Simulation summary

cubic AsB in F-43m was studied in HSEsol, where its volume equals 13.4 Å³/atom. In experiments on it, the volume is 13.63 Å³/atom (diffraction). monoclinic Lu2Mo4O15 in P21/c was studied in r2SCAN meta-GGA, where its volume equals 15.4 Å³/atom. Within r2SCAN meta-GGA, Hf3SiN in Cmcm is found to have a volume of 15.8 Å³/atom. Within HSE06+D3, δ-CsI3Sn is found to have a volume of 41.7 Å³/atom. Experimentally, it has a volume of 43.59 Å³/atom (300 K, diffraction).